First-principles data

Within DFT (LDA), NiSnF6 (R-3) (-1% uniaxial strain along [0001]) is found to have a V/N of 11.7 A^3/atom. Experiment gives unstrained NiSnF6 (R-3) a volume of 13.18 Å³/atom (diffraction).
Within PET-OMat-S (machine-learned potential), Pd6InSb (P-6m2) is found to have a V/N of 16.5 A^3/atom.
scandium orthoaluminate (R-3c) was studied in r2SCAN+D3(BJ)-ATM, where its V/N equals 9.4 A^3/atom. As measured, ScAlO3 (Pnma) has a volume of 9.30 Å³/atom (diffraction).
TaTiNb4Si4 (P4/m) was studied in SCAN+rVV10, where its V/N equals 15.5 A^3/atom.
Within SCAN, LiPdP (F-43m) is found to have a V/N of 14.7 A^3/atom.
iridium ((111) biaxial strain, ε = +1.6%) was studied in DFT (PBEsol), where its V/N equals 14.4 A^3/atom. As measured, unstrained Ir (Fm-3m) has a volume of 14.15 Å³/atom (diffraction).
Within TM, dicobalt boride (I4/mcm) is found to have a V/N of 8.5 A^3/atom. As measured, it has a volume of 8.85 Å³/atom (diffraction).
InHf4N4 (I4/m) was studied in DFT (r2SCAN), where its V/N equals 14.2 A^3/atom.